formula, symmetry, measured, functional, calculated E_gap [eV]
LiAlS2 (lithium aluminum disulfide), "P3m1, #156", -, HSE06 hybrid DFT, 2.58
TlBi2Cl7, P-1, -, r²SCAN+rVV10, 3.58
LiAuF6 (lithium hexafluoroaurate), "R-3, #148", -, DD-r²SCANH with spin-orbit coupling, 6.64
RbPb2F5, "I4/mcm, #140", -, HSE06 hybrid DFT, 5.25
Pt2O3Cl2, "I41, #80", -, HSE06 hybrid DFT, 2.17
ZnIn2Te2O10, "P42/mnm, #136", -, DD-r²SCANH with spin-orbit coupling, 3.76
Cu2SnO3, C2/m, -, HSE06 hybrid DFT, 0.74
alpha-PbO2-type magnesium fluoride, -, MgF2 (P42/mnm): band gap 12.4 eV (reflectance), TASK, 11.18
CsCaPO4 (cesium calcium phosphate), "P63, #173", -, r2SCAN meta-GGA, 4.90
BiBr2Cl, C2/m, -, HSE06+D3, 3.58
PbCdTeO6, "P-31c, #163", -, r²SCAN+rVV10, 0.00
ScAlO3 (scandium aluminate), "P63cm, #185", -, r2SCAN meta-GGA, 5.15
Sr3V2O8, R-3m, "optical gap 3.75 eV (powder, diffuse reflectance edge)", DD-r²SCANH with spin-orbit coupling, 6.63
K2SrBr4, "I-42d, #122", -, DD-r²SCANH with spin-orbit coupling, 7.00
YUAsTe2, "Cmcm, #63", -, r2SCAN meta-GGA, 0.00
Ce2Th3N6H2, R-3m, -, HSE06 hybrid DFT, 2.14
Ca3Cu2P2S, "R-3m, #166", -, HSE06 hybrid DFT, 0.60
K3ScBr6, "R-3, #148", -, HSE06 hybrid DFT, 4.83
Ba2Si (dibarium silicide), "Pnma, #62", -, DFT (PBE), 0.00
rock-salt ScP, Fm-3m, band gap 1.1 eV (p to d gap), DFT (PBE), 0.00
Lu2W3O12 (lutetium tungstate), "R-3c, #167", -, r2SCAN meta-GGA, 5.11
LiRh6As4, P-6m2, -, r2SCAN meta-GGA, 0.00
TiCl2 (titanium dichloride), "R-3m, #166", -, HSE06+D3, 1.44
Sb2Te5O16F8, "P1, #1", -, HSE06+D3, 3.52
SbO(AsO4), "C2/c, #15", -, HSE06 hybrid DFT, 4.00
KBiF4, "P4/mmm, #123", -, r2SCAN meta-GGA, 4.12
AgAlP2S6, "C2, #5", -, HSE06 hybrid DFT, 2.74
Ca2AuSi, Amm2, -, r2SCAN meta-GGA, 0.00
Rb2Na2In2O3, "P-1, #2", -, HSE06 hybrid DFT, 0.91
UV2O8, C2/m, -, HSE06 hybrid DFT, 3.39
La3Mg3Ni2Al, P-62m, -, r2SCAN meta-GGA, 0.00
SrLaSb, "I4/mmm, #139", -, r2SCAN meta-GGA, 0.00